{"formula": "MoPt", "sg": "Pmma", "xc": "r2SCAN", "ΔHf [eV atom⁻¹]": -0.35}
{"formula": "strontium niobium oxide (Sr₁₄Nb₆O₂₉)", "sg": "P1, #1", "xc": "r²SCAN+rVV10", "ΔHf [eV atom⁻¹]": -3.16}
{"formula": "RbTl₂Sn₂ intermetallic", "sg": "I4/mmm, #139", "xc": "r²SCAN+rVV10", "B0 [GPa]": 32}
{"formula": "scheelite-type KTcO₄", "sg": "I4₁/a, #88", "xc": "HSE06", "computed band gap [eV]": 4.77}
{"formula": "wolframite InTaO₄", "sg": "P2/c, #13", "xc": "r2SCAN", "Debye velocity vD [km/s]": 3.39, "fastest elastic wave speed in any crystal direction [km/s]": 6.56, "lowest elastic wave velocity along any direction [km/s]": 2.59, "longitudinal acoustic impedance of the polycrystalline aggregate [MRayl]": 49.0, "minimum lattice thermal conductivity at 300 K (Cahill model) [W/m-K]": 1.09}
{"formula": "zinc-blende CdTe", "sg": "F-43m", "case": "temperature: 300", "xc": "Boltzmann equation in the hybrid HSE06", "direction-averaged lattice thermal conductivity κ_lat at 300 K from the HSE06 phonon BTE [W/m-K]": 6.80, "min. principal κL (300 K, BTE, HSE06) [W/m-K]": 6.80, "κph anisotropy ratio (max/min, 300 K, HSE06-BTE)": 1.00, "mode-averaged relative phonon linewidth ⟨Γ/ω⟩ (HSE06 + BTE, 300 K) [%]": 2.20, "measured": "thermal conductivity 7.5 W/(m K) (300 K)"}
{"formula": "aluminum selenide (AlSe)", "sg": "R3m, #160", "case": "temperature: 300", "xc": "HSE06+D3", "lattice thermal conductivity (LTC) along the highest-LTC direction, HSE06-BTE, 300 K [W/m-K]": 31.26, "isotopically pure mean κL at 300 K (HSE06, BTE) [W/m-K]": 24.32, "relative contribution of four-phonon processes to the scattering of heat-carrying modes at 300 K, from the Boltzmann transport equation with HSE06 [%]": 10.8, "Λ50 at 300 K (phonon BTE, HSE06) [nm]": 81.7, "κL along a at 300 K (HSE06, BTE) [W/m-K]": 31.26, "κL along b at 300 K (BTE, HSE06) [W/m-K]": 31.26}
{"formula": "CdGa4As4S", "sg": "R3m", "xc": "r²SCAN, Reuss's bound at 300 K", "bulk modulus in the Reuss approximation at T = 300 K from the r2SCAN meta-GGA [GPa]": 67.7}